Crystal	Symmetry	System	Theory	Result	experimental value
LuOBr	#59	-	r2SCAN+D3(BJ)	volume per atom 22.5 Å3/atom	LuOBr (P4/nmm): volume = 19.73 Å³/atom (293 K, diffraction)
ScFe₆Ge₄	#166	120-degree spin ordering	DFT (PBEsol)	net spin moment 0.00 μ_B/atom	-